Computed values

Formula, Space group, Theory, Remark, Result, measured
Ag3VO4, C2/c, r²SCAN, -, shear modulus μ 13 GPa; Young's modulus 37 GPa, -
cubic disodium tungstate, -, r2SCANh, -, volume 13 Å3/atom, "volume = 13.59 Å³/atom (298 K, diffraction)"
YSc2Ge, Cmcm, r²SCAN, -, net magnetization 0.0 μB/atom, -
Ca8Ti5Re3O24, "P-1, No. 2", r2SCAN+U, -, bulk modulus B 193 GPa, -
ScTi3CoPd11, "Amm2, No. 38", r²SCAN, the magnetic order is undecided, net magnetization 0.1 μB/atom, -
monoclinic hafnium dioxide, -, r²SCAN, -, shear modulus μ 103 GPa; Young's modulus 265 GPa, "shear modulus = 109.2 GPa (powder, sonic resonance at room temperature), Young's modulus = 240 GPa (monoclinic, 298 K)"
CsFeO2, "Cc, No. 9", r2SCAN+U, -, volume 19 Å3/atom, -
Li4AgNiO3, "P4/mmm, No. 123", r²SCAN, -, shear modulus μ 31 GPa; Young's modulus 83 GPa, -